Computed values

Compound, Symmetry, Case, observed, Functional, Computed lowest direct bandgap [eV]
α-TeO2 (100), P41212, 7.3 Å thick film, "bulk TeO2 (alpha-TeO2 (paratellurite), P41212): smallest direct gap 3.79 eV (powder, diffuse reflectance spectroscopy)", DFT-HSE06, 4.292